DFT results

- ordered Ga0.2Al0.8P (No. 44): HSE06 cell volume per atom 20.5 Å^3/atom
- Cs2NaInSb2 (Ibam): r2SCAN+rVV10 cell volume per atom 38.5 Å^3/atom
- NbNaTe2 (No. 194): r2SCAN+rVV10 cell volume per atom 25.1 Å^3/atom
- NbCu2RbTe4 (No. 40): r2SCAN+rVV10 cell volume per atom 30.8 Å^3/atom
- MgY3As3Te (No. 217): r2SCAN cell volume per atom 25.2 Å^3/atom
- Hf2CN (No. 227): r2SCAN cell volume per atom 12.0 Å^3/atom
- Cu10SrO6 (No. 21): r2SCAN+U cell volume per atom 14.1 Å^3/atom
- Sn3As4 (P-43m): r2SCAN cell volume per atom 28.1 Å^3/atom
- ZnCd2MgSb4 (No. 7): r2SCAN cell volume per atom 27.9 Å^3/atom
- CdAu6Y2 (No. 139): r2SCAN cell volume per atom 20.2 Å^3/atom
- MoTlO4 (No. 147): r2SCAN cell volume per atom 18.5 Å^3/atom
- Ca3KN12 (No. 191): r2SCAN cell volume per atom 13.4 Å^3/atom
- Os2RuZr6 (No. 140): r2SCAN cell volume per atom 20.5 Å^3/atom
- LaAsO (No. 11): r2SCAN cell volume per atom 21.9 Å^3/atom
- AlMg2B4O (No. 166): r2SCAN cell volume per atom 9.6 Å^3/atom
- BiZn2Sb3 (No. 76): r2SCAN+rVV10 cell volume per atom 31.5 Å^3/atom
- WPrN3 (No. 33): r2SCANh cell volume per atom 12.8 Å^3/atom
- CoFeMnGe (No. 131): revTPSS cell volume per atom 11.2 Å^3/atom
- InNaSb3As (No. 62): r2SCAN cell volume per atom 30.9 Å^3/atom
- LiB (No. 166): r2SCAN cell volume per atom 11.5 Å^3/atom
- Au4HfLu (No. 123): r2SCAN cell volume per atom 19.0 Å^3/atom
- OsSc3C4 (No. 71): r2SCAN+rVV10 cell volume per atom 11.5 Å^3/atom; vs measured: volume = 11.51 Å³/atom (293 K, diffraction)
- MgBeGeSiN4 (Pc): r2SCAN cell volume per atom 9.9 Å^3/atom
- ThLi2As2 (No. 164): r2SCAN cell volume per atom 22.4 Å^3/atom
- ordered Cs0.5Rb0.5Bi (No. 19): r2SCAN cell volume per atom 49.1 Å^3/atom
- Al6Au5HgMg11LiO24 (No. 10): r2SCAN+rVV10 cell volume per atom 10.2 Å^3/atom
- HgZn7Te8 (F-43m): HSE06 cell volume per atom 29.8 Å^3/atom
- Mn3Fe3Ge2Te2 (C2/m): r2SCAN cell volume per atom 17.0 Å^3/atom
- Tl6ZnCs6Ge6 (No. 166): r2SCAN cell volume per atom 42.9 Å^3/atom
- BeP2 (C2221): r2SCAN cell volume per atom 17.2 Å^3/atom
- elpasolite CrKCs2F6: r2SCAN cell volume per atom 18.2 Å^3/atom; vs measured: volume = 18.25 Å³/atom (diffraction)
- Na2ZnPbSn4 (Cc): r2SCAN cell volume per atom 29.0 Å^3/atom